Task: estimate the DFT (PBE) result for WCl<sub>4</sub> (space group No. 12).
Answer: volume 29.5 Å³/atom

Experimentally, CdP2 (P43212) has a band gap of 2.02 eV (single crystal, 293 K).
Q: What does HSE06+D3 give for beta-CdP<sub>2</sub> (space group No. 96)?
A: The theoretical least direct gap is 2.30 eV.

Experimentally, BaWO4 (I41/a) has a highest zone-centre phonon of 925 cm⁻¹ (spontaneous Raman).
Task: estimate the DFT (PBE) result for tetragonal BaWO<sub>4</sub> (remark: without LO-TO splitting).
Answer: top optical phonon 904 cm-1

In experiments on BaSO4 (Pnma), the refractive index is 1.64 (barite, at 589.3 nm) and the size of the birefringence is 0.012 (baryte, single crystal, at 589 nm).
Q: What does r2SCAN0 give for baryte (BaSO<sub>4</sub>) (remark: of the electrons alone, at long wavelengths)?
A: The refractive index is 1.61 and the birefringence is 0.0126.

In experiments on InBr (Cmcm), the volume is 32.67 Å³/atom (diffraction).
Task: estimate the revPBE+D3 result for InBr (space group No. 63).
Answer: volume 31.6 Å³/atom

In the lab, Pb3O4 (P42/mbc) shows a = 8.815, c = 6.565 Å (minium).
Task: estimate the HSE06 hybrid DFT result for Pb3O4 (space group P42/mbc).
Answer: lattice constant a 8.944 Å and lattice constant c 6.609 Å

In experiments on Li2SO4·H2O (P21), the volume is 10.33 Å³/atom (diffraction).
Task: estimate the rVV10 result for Li<sub>2</sub>SO<sub>4</sub>·H<sub>2</sub>O (space group No. 4).
Answer: volume 10.2 Å³/atom

Q: What does vdW-DF2 give for pyrite-type RuO<sub>2</sub>?
A: The net moment is 0.00 μB/atom.

Experimentally, BaI2 (Pnma) has a formation enthalpy of -602 kJ/mol (298 K).
Q: What does r2SCAN0 give for PbCl2-type BaI<sub>2</sub>?
A: The energy of formation is -2.21 eV/atom.

Task: estimate the HSE06+D3 result for Ni3Sn-type LaAl<sub>3</sub>.
Answer: volume 21.0 Å³/atom

In experiments on NiWO4 (P2/c), a = 4.6, b = 5.666, c = 4.912 Å (powder X-ray diffraction, on the paper's own axes).
Q: What does DFT (PBEsol) give for NiWO<sub>4</sub> (space group No. 13)?
A: The lattice constant a is 4.524 Å, the lattice constant b is 5.616 Å, the lattice constant c is 4.888 Å and the cell angle β is 89.87 degrees.

Q: What does r2SCAN+D4 give for Hf<sub>2</sub>Au (space group No. 139)?
A: The energy of formation is -0.45 eV/atom.

Measurements on TlSbS2 (P-1) find a smallest direct gap of 1.69 eV (300 K, reflectivity).
Q: What does HSEsol give for weissbergite (TlSbS<sub>2</sub>)?
A: The theoretical least direct gap is 1.82 eV.

Experimentally, TiC (Fm-3m) has a formation enthalpy of -184.1 kJ/mol, or -0.954 eV/atom (298.15 K, oxygen bomb calorimetry).
Task: estimate the r2SCAN meta-GGA result for rock-salt TiC (space group Fm-3m).
Answer: energy of formation -0.98 eV/atom

Task: estimate the r2SCAN+rVV10 result for ZnTa2O6 (space group P42/mnm).
Answer: lattice constant a 4.724 Å and lattice constant c 9.177 Å

When PbTiO3 (P4mm) is measured, a = 3.904, c = 4.151 Å (tetragonal).
Q: What does r2SCAN meta-GGA give for tetragonal PbTiO<sub>3</sub>?
A: The lattice constant a is 3.843 Å and the lattice constant c is 4.482 Å.